Task: estimate the MACE-MPA-0 (machine-learned potential) result for SrAg3Ga (I4mm) (remark: doubtful: it relaxed to a cell whose proportions differ from the given one's by over 8%).
Answer: single-crystal elastic constant C44 14.47 GPa, isotropic Poisson ratio (VRH) 0.391, longitudinal acoustic velocity (polycrystalline average) 2.959 km s⁻¹, isotropic aggregate VS 1.251 km s⁻¹ and elastic Debye temperature θD 146.9 K

Task: estimate the PBEsol+DMFT result for the (001) surface plane of Sc₅TiIn₆ intermetallic (Immm) (6.6 Å film).
Answer: maximum PM-phase persistent d-shell moment 1.198 μB and largest instantaneous d-shell magnetic moment 1.903 μB

Q: What does r2SCAN+rVV10 give for a neutral Ag-site vacancy (13-fold site) in Mg₅Ag₅Zn₂ intermetallic (C2/m) (36-atom cell)?
A: The DOS near EF (about ±0.4 eV) is 0.290 states/eV per atom.

Task: estimate the vdW-DF-C09 result for LaPd₂Sn₂ intermetallic (C2/m).
Answer: DOS near EF (about ±0.2 eV) 0.526 states/eV per atom

Task: estimate the PBEsol result for a substitutional Cd impurity at the Zn site in zinc rhenium fluoride ZnReF₆ (R3̄) (1 in 4).
Answer: computed widest gap in the density of states around EF 1.347 eV and computed electronic gap between occupied and empty levels 1.347 eV

Q: What does HSE06 give for a neutral Ga-site vacancy (8-fold site) in Mg₄LaGa₃ intermetallic (P4/mmm) (32-atom cell)?
A: The DOS near EF (about ±0.4 eV) is 0.302 states/eV per atom.

Q: What does r2SCAN+D4+SOC give for La7Bi3N2 (Cmmm)?
A: The ΔHf is -1.15 eV/atom.

Task: estimate the rVV10 result for Ta2PdS6 (C2/m).
Answer: K0 48 GPa

Experiment gives Mg2GeO4 (Fd-3m) a volume of 10.01 Å³/atom (diffraction).
Q: What does vdW-DF-C09 give for gamma-magnesium orthogermanate?
A: The cell volume per atom is 10.3 A^3/atom.

Task: estimate the r2SCAN result for SrLaPt2As2 (P-3m1).
Answer: cell volume per atom 23.1 A^3/atom

Q: What does HSE06 give for Nb₂CN (P3m1)?
A: The DOS near EF (about ±0.4 eV) is 0.327 states/eV per atom.

Task: estimate the optB86b-vdW result for a (112̄0)-cut slab of InCdPSe (about 8 Å thick (on the ordered crystal's own axes)).
Answer: electron affinity χ 4.30 eV

Q: What does r2SCAN+rVV10 give for the (110) surface plane of RuIr₄Co₃ intermetallic (P4/mmm) (3.7 Å film)?
A: The WF is 5.13 eV.

Q: What does r2SCAN give for Hf8B5C3 (I4/mmm) (remark: doubtful)?
A: The ΔE_mix vs. Fm3̄m HfC and Fm3̄m HfB is 23.70 meV per atom.

Task: estimate the HISS result for the (112̄0) surface plane of GaIn₃PSb₃ (R3m) (6.6 Å film) (remark: doubtful: it includes the strain energy of another functional's geometry).
Answer: surface energy γ 0.54 J/m²

Q: What does PET-OMat-S (machine-learned potential) give for the (110) surface plane of NiCu₄ intermetallic (I4/m) (11.9 Å film)?
A: The surface energy γ is 1.84 J/m².

Q: What does MS0 give for a neutral Ti vacancy (site 4 of 4) in Ti7CN6 (C2/m) (42-atom cell)?
A: The DOS near EF (about ±0.4 eV) is 0.318 states/eV per atom.

Task: estimate the r2SCAN result for Ca₅Ge₃O (Fmmm).
Answer: DOS near EF (about ±0.4 eV) 0.522 states/eV per atom

Task: estimate the PBEsol+D3 result for the (100) surface plane of SnCdNaKS₄ (I4̄) (17.4 Å film).
Answer: electron affinity χ 4.12 eV

Q: What does r2SCAN give for the (101̄0) surface plane of Ni₇Cu₂ intermetallic (P6̄2m) (11.7 Å film)?
A: The DOS near EF (about ±0.2 eV) is 0.932 states/eV per atom, the spin polarization P close to the Fermi level is -67.16 % and the largest on-site spin moment is 0.817 μB.

Task: estimate the PET-MAD-S 1.6 (machine-learned potential) result for the yttrium iridium phosphide YIr₂P₂ (P4/nmm).
Answer: K0 176 GPa

Task: estimate the PBEsol result for the (110) surface of Ca5Mg4Y (P4/mmm) (10.9 Å film) (remark: doubtful).
Answer: DOS near EF (about ±0.2 eV) 1.125 states/eV per atom

Task: estimate the PBEsol result for Hf₃ScC₂S₂ (P3m1).
Answer: single-crystal elastic constant C33 333.4 GPa, single-crystal elastic constant C44 144.7 GPa, isotropic Poisson ratio (VRH) 0.202, longitudinal acoustic velocity (polycrystalline average) 6.017 km s⁻¹, isotropic aggregate VS 3.678 km s⁻¹ and elastic Debye temperature θD 495.1 K

Q: What does PBEsol give for a substitutional Mn impurity at the Nb site in A15 Nb₃Si (Pm3̄n) (1 in 24)?
A: The DOS near EF (about ±0.4 eV) is 1.012 states/eV per atom.

Q: What does HISS give for neutral N in an interstitial position in Ir₃InAl₂ intermetallic (P4/mmm) (24-atom cell)?
A: The DOS near EF (about ±0.4 eV) is 0.174 states/eV per atom.

Q: What does HSE12s give for Co substituting for Fe in SrAcFeO4 (I4mm) (1 in 5)?
A: The net magnetic moment of the simulation cell (spin only) is 20 μB and the largest on-site spin moment is 4.214 μB.

Task: estimate the HSE06 result for a substitutional Cl impurity at the Se site in Y₈SiSe₃S₄ (R3̄m) (1 in 6).
Answer: DOS near EF (about ±0.4 eV) 0.315 states/eV per atom

Q: What does r2SCAN give for a substitutional Pd impurity at the Ni site in MoRu₂Ni intermetallic (P4/mmm) (1 in 8)?
A: The DOS near EF (about ±0.4 eV) is 0.764 states/eV per atom.

Q: What does rVV10 give for an ultrathin sheet of calcium thorium iodide CaThI₆ (C2/m) (1 layer)?
A: The computed direct gap Eg,dir is 2.761 eV.

Q: What does SOGGA give for a neutral Sr-on-Si antisite in SrSiO3 (Pm-3m) (40-atom cell) (remark: doubtful: the moment doesn't fit the electron count, so bands are partly filled on this k-mesh)?
A: The net magnetic moment of the simulation cell (spin only) is 1.302 μB and the largest on-site spin moment is 0.064 μB.

Task: estimate the r2SCAN+D3(BJ)-ATM result for a neutral O vacancy (site 1 of 4) in Ba2Ti5O9 (P4/mmm) (32-atom cell).
Answer: DOS near EF (about ±0.4 eV) 0.431 states/eV per atom

Task: estimate the HISS result for neutral antisite Se on the S sublattice (site 2 of 2) in a sheet of Pt₃TeS₄Se (36-atom cell) (remark: doubtful).
Answer: IP 6.16 eV